Calculated properties

GaAlSSe2 (Cc) (-1.5% biaxial strain in the (001) plane) was studied in r2SCAN meta-GGA, where its calculated smallest direct gap equals 2.767 eV. delafossite AgAlO2 (R-3m) (at 6 GPa) was studied in HSE12, where its calculated smallest direct gap equals 4.534 eV. Within r2SCAN+SOC, PbVAsO₆ (P312) is found to have a calculated smallest direct gap of 0.598 eV. Within LC-ωPBE, alpha-Al₄SiC₄ (+1.5% [112̄0] uniaxial strain) is found to have a calculated smallest direct gap of 7.534 eV. When unstrained Al4SiC4 (hexagonal wurtzite-type Al4SiC4, P63mc) is measured, the smallest direct gap is 3.2 eV (phase modulated spectroscopic ellipsometry).